Computed values

Crystal; Symmetry; Case; Theory; Remark; Result; observed
orthorhombic Co3 Rh3 W2; Amm2, #38; +2% [001] uniaxial strain; DFT-PBEsol; -; "lattice constant a 4.187 Å; lattice parameter b 5.267 Å; c-axis lattice parameter 9.268 Å; crystallographic density D_x 13.87 g/cm^3; mean NN distance 2.568 Å; minimum first-shell coordination distance d_min of Co 2.542 Å"; -
orthorhombic As1 In3 P2; Imm2, #44; -; PET-MAD-S 1.6 (machine-learned potential); without LO-TO splitting; top zone-centre optical mode 319 1/cm; -
CuGaO2; Cmc21; -; rev-vdW-DF2; -; d_max from O to its first coordination shell 2.169 Å; -
cubic SrTiO3; Pm-3m, #221; -; WC; -; volume 12 Å³/atom; volume 11.91 Å³/atom (diffraction)